monoclinic Pt₇HfSi₈ in Pm by r²SCAN -> density 11.82 g/cm³, mean distance to the nearest neighbour 2.437 Å, lattice constant a 8.315 Å, lattice constant b 3.604 Å, lattice constant c 8.323 Å, β of the conventional cell 95.21 °
MoSTe, sheet by r²SCAN (remark: doubtful) -> ionization energy 5.6 eV
cubic VLaO₃ in Pm-3m, external pressure of 2 GPa by GGA-PBE (remark: doubtful) -> magnetic moment 0.4 μB per atom
tetragonal AuNaTe in P4/nmm by PET-OMAD-S (machine-learned potential) -> volume 24 Å³ per atom; vs expt.: AuNaTe (P63/mmc): volume 25.54 Å³/atom (diffraction)
orthorhombic Nb₂Te₅ in Cmmm by MACE-MPA-0 (machine-learned potential) -> formation energy -0.1 eV per atom
CaCu5-type Co₅La in P6/mmm, external pressure of 6 GPa by GGA-PBEsol -> lattice constant a 4.850 Å, lattice constant c 3.901 Å, density 9.060 g/cm³, mean distance to the nearest neighbour 2.467 Å, shortest distance from Co to its first shell of neighbours 2.401 Å, longest distance from Co to its first shell of neighbours 2.425 Å; vs expt.: Co5La (CaCu5 type, P6/mmm) at ambient pressure: a = 5.1, c = 3.968 Å; Co5La (P6/mmm) at ambient pressure: density 8.03 g/cm³ (approximate)
tetragonal Pb₅SnGe₆ in P-4m2 by r²SCAN (remark: doubtful) -> density of states within about 0.4 eV of the Fermi level 0.143 states/eV per atom
cubic ZrSnCa₂O₆ in Fm-3m by PBE0@PBE -> calculated smallest direct gap 6.189 eV
hexagonal BN in P-6m2 by LDA -> formation energy -1.5 eV per atom; vs expt.: BN (hexagonal, P63/mmc): formation enthalpy -59.97 kcal/mol (298 K, fluorine combustion calorimetry)
monoclinic ordered W₀.₅Mo₀.₅N in Cc, +0.5% biaxial strain parallel to (010) by r²SCAN -> lattice constant a 5.769 Å, lattice constant b 9.997 Å, lattice constant c 5.688 Å, density 12.47 g/cm³, mean distance to the nearest neighbour 2.158 Å, shortest distance from Mo to its first shell of neighbours 2.138 Å
triclinic GaAlIn₂Se₆ in P1 by PBE0@PBE -> calculated band gap 2.4 eV
monoclinic Cu₇LiO₄ in C2/m by GGA-PBEsol -> calculated smallest direct gap 0.930 eV
Ba2SO in P4/mmm by r²SCAN -> calculated band gap 2.0 eV
Ti3VO8 in P-4m2, -3% uniaxial strain along [001] by GGA-PBE (remark: doubtful: the average over energy may be far from the value at the Fermi level itself, and can even change the other way) -> density of states within about 0.4 eV of the Fermi level 0.243 states/eV per atom, spin polarisation near the Fermi level 85.31 %
Sn in P4/nmm, +1% uniaxial strain along [001] by GGA-PBEsol -> volume 26 Å³ per atom; vs expt.: unstrained Sn (I41/amd): volume 27.05 Å³/atom (diffraction)
orthorhombic NiMnF₄ in Cmmm, +0.75% biaxial strain parallel to (100) by MACE-MPA-0 (machine-learned potential) -> volume 13 Å³ per atom